DFT results

At the DFT (PBEsol) level, ReRu (R-3m, #166) shows a ΔH$_{f}$ of 0.05 eV atom⁻¹.
According to PBEsol+D3, a 2D sheet of β-InSe (layer count 3) has an electron affinity χ of 4.61 eV. Experimentally, InSe (layered, R3m) has an electron affinity of 4.45 eV (few layers).
According to HSE06 hybrid DFT, a sheet of As2Se3 (C2/m) (1 layer) has a theoretical E$_{gap}$ of 1.29 eV. In experiments on bulk As2Se3 (amorphous), the optical gap is 1.8 eV (300 K, optical absorption).
At the DFT (PBEsol) level, the PbSn$_{4}$ (100) surface (I-4m2, #119) (d$_{slab}$ = 4.7 Å) shows a nearest-neighbor distance averaged over all atoms of 2.972 Å, a film thickness measured between the outermost atomic centers of 3.805 Å and a shortest interatomic distance of 2.917 Å.
At the DFT (PBE) level, lead incorporated on the gallium sublattice (Pb$_\text{Ga}$) (site 1 of 2) in defect chalcopyrite ZnGa$_{2}$Te$_{4}$ (1 out of 10) shows a unit cell dimension a of 6.121 Å, a lattice constant c of 12.06 Å, a ⟨d$_{NN}$⟩ (dopant site, 4-fold coordination) of 3.002 Å and a per-atom volume change ΔV/V$_{0}$ of 2.457 %.
At the DFT (PBEsol) level, a neutral vacant indium site (Va$_\text{In}$) in Cu$_{2}$InGaO$_{4}$ (P-3m1, #164) (32-atom cell, chemical potentials of the pure elements) shows a ΔE$_{f}$ of 5.59 eV.
At the PET-OMAD-S (machine-learned potential) level, Li$_{2}$Ga$_{2}$Se$_{3}$S (Cm, #8) shows a S-wave velocity of the polycrystalline material of 1.982 km/s and a Debye characteristic temperature from elastic data of 235.6 K.
According to revPBE, tetragonal rutile VO$_{2}$ has a mean density of states in a window of roughly ±0.2 eV centred on E$_{F}$ of 0.479 states/eV per atom, a spin polarization near the Fermi level of 95.04 % and a maximum local spin moment of 0.827 Bohr magnetons.
At the DFT (PBE) level, the (10-10) surface of TiN (P63/mmc) (7.6 Å film) (remark: doubtful: it includes the strain energy of another functional's geometry) shows a specific surface energy of 2.16 J/m2.
According to Stillinger-Weber (force field), the (100) surface of Zn3SSe2 (Cmc21) (17.6 Å film) has a specific surface energy of 0.98 J/m2.
At the r2SCAN meta-GGA level, a neutral O interstitial in SnSiO4 (P21) (24-atom cell, from the pure elements) shows a ΔE$_{f}$ of 1.52 eV.
According to PBE+D3(BJ), a 2D sheet of BiSbSe$_{3}$ (R3m, #160) (layer count 2) has a nearest-neighbor distance averaged over all atoms of 2.859 Å, a thickness excluding van der Waals radii of 16.43 Å and a mean spacing of neighbouring layers of 9.475 Å.
According to PBE+D3(BJ), O substituting for F in rutile MgF2 (P42/mnm) (under +1.5% of biaxial strain in the (001) plane, 1 in 16) (remark: doubtful: it includes the strain energy of another functional's geometry) has a ΔE$_{sub}$ of 3.75 eV.
At the DFT (PBEsol) level, TiSiO$_{4}$ (P2, #3) shows a ΔH$_{f}$ of -2.95 eV atom⁻¹.
At the DFT (PBE) level, the (10-10) surface of LuSc2N3 (P-3m1) (8.4 Å film) shows an E$_{vac}$ − E$_{F}$ of 3.66 eV.
At the DFT (PBEsol) level, In$_{2}$GaAlO$_{6}$ (R3, #146) shows a calculated density of 6.601 g/cm^3, a nearest-neighbor distance averaged over all atoms of 1.956 Å, a unit cell dimension a of 5.205 Å, a lattice constant c of 13.59 Å, an average distance between Ga and its 6 nearest neighbours of 2.018 Å and an average distance between In and its 6 nearest neighbours of 2.186 Å.
At the LDA (VWN) level, FePtNi$_{6}$ (Fm-3m, #225) shows a mean density of states in a window of roughly ±0.4 eV centred on E$_{F}$ of 1.236 states/eV per atom, a spin polarization near the Fermi level of -49.31 % and a maximum local spin moment of 2.931 Bohr magnetons.
According to r²SCAN+D3(BJ), WMo$_{3}$SSe$_{7}$ (Cm, #8) has a mean spacing of neighbouring layers of 6.468 Å.
According to PET-MAD-S 1.6 (machine-learned potential), ZrTa4C5 (C2/m) has a ΔH$_{f}$ of -0.81 eV atom⁻¹.
At the DFT (PBE) level, SiGe$_{5}$C$_{2}$ (P-42m, #111) shows a mean atomic volume of 17.2 A^3/atom.
At the DFT (PBE) level, the Nb$_{2}$CN (10-10) surface (R-3m, #166) (d$_{slab}$ = 5.4 Å) (remark: doubtful: it includes the strain energy of another functional's geometry) shows a specific surface energy of 2.63 J/m2.
According to DFT-LDA, InBi (P4/nmm, #129) has a mean atomic volume of 29.0 A^3/atom. In experiments on it, the volume is 29.88 Å³/atom (diffraction).
At the PET-OMat-S (machine-learned potential) level, Nb$_{4}$CN$_{4}$ (I4/m, #87) shows a C44 of 105.6 GPa, a maximum phonon frequency at Γ (simulation cell) of 722.5 cm⁻¹, an alloy formation enthalpy from the I4/m parent compounds Nb$_{4}$N$_{5}$ and Nb$_{4}$C$_{5}$ of 6.259 meV atom⁻¹, a ν$_{VRH}$ of 0.288, a longitudinal sound speed in the polycrystalline material of 7.309 km/s and a S-wave velocity of the polycrystalline material of 3.987 km/s.
According to DFT (PBEsol), a neutral Cu vacancy in chalcopyrite CuGaS2 (I-42d) (32-atom cell) has an average outward movement of the atoms coordinating the defect site of -0.091 Å and a maximum host-atom displacement of 0.093 Å.